compound & symmetry & observed & functional & remark & formation enthalpy [eV atom⁻¹] \\
\hline
Co2 O4 Pd1 Si1 & #42 & - & r2SCAN+rVV10 & doubtful: it includes the strain energy of another functional's geometry & -1.51 \\
Ca1 P1 S3 & #148 & - & r2SCAN+D3(BJ) & - & -1.27 \\
Mo2 Nb1 Se8 W1 & #156 & - & rVV10 & - & -0.60 \\
Cd1 Cu2 Ge1 Te4 & #121 & - & GAM & - & -0.12 \\
UPdCu4 & F-43m & - & r²SCAN & - & -0.07 \\
Al5 Ga1 N5 Sb1 & #156 & - & rev-vdW-DF2 & - & -1.21 \\
Al3 Ce1 Cu2 & #191 & - & HSE06 & doubtful: it includes the strain energy of another functional's geometry & -0.58 \\
AuHgS & Cmcm & - & PBEsol & - & 0.07 \\
Al4 Co5 Mo2 Ni1 & #139 & - & r2SCAN+rVV10 & - & -0.31 \\
Ge4SSe2Te & P4mm & - & PBEsol & - & -0.18 \\
Au1 Sn1 & #11 & Au1 Sn1 (P63/mmc): formation enthalpy = -30.5 kJ/mol (at 273 K, by metal solution calorimetry) & WC & doubtful: it includes the strain energy of another functional's geometry & -0.20 \\
Mn3 Ni1 Si4 & #146 & - & r²SCAN & doubtful: it includes the strain energy of another functional's geometry & -0.32 \\